r²SCAN+rVV10 gives Cs$_{4}$P$_{2}$Se$_{9}$ (C2/c) a strongest infrared line of 466 cm⁻¹, a strength of the strongest infrared line of 604 km/mol per formula unit, a strength per volume of all the infrared lines of 3.82 km/mol per Å³, a share of the strongest infrared line in the strength of all of 30 % and a highest vibration at Γ, without the longitudinal shift of 480 cm⁻¹.

r²SCAN+U gives Cu$_{2}$CoSiO$_{5}$ (P2$_{1}$) a strongest infrared line of 912 cm⁻¹, a strength of the strongest infrared line of 614 km/mol per formula unit, a strength per volume of all the infrared lines of 57.82 km/mol per Å³, a share of the strongest infrared line in the strength of all of 11 % and a highest vibration at Γ, without the longitudinal shift of 1005 cm⁻¹.

DFT-r2SCAN predicts that rhombohedral CsPbF$_{3}$ has a strongest infrared line of 159 cm⁻¹, a strength of the strongest infrared line of 659 km/mol per formula unit, a strength per volume of all the infrared lines of 14.65 km/mol per Å³, a share of the strongest infrared line in the strength of all of 41 % and a highest vibration at Γ, without the longitudinal shift of 410 cm⁻¹.

Experiment gives Ba2MgWO6 (Fm-3m) a highest zone-centre phonon of 812 cm⁻¹ (powder, Raman). DFT-r2SCAN predicts that double perovskite Ba$_{2}$MgWO$_{6}$ has a strongest infrared line of 287 cm⁻¹, a strength of the strongest infrared line of 5945 km/mol per formula unit, a strength per volume of all the infrared lines of 72.09 km/mol per Å³, a share of the strongest infrared line in the strength of all of 62 % and a highest vibration at Γ, without the longitudinal shift of 810 cm⁻¹.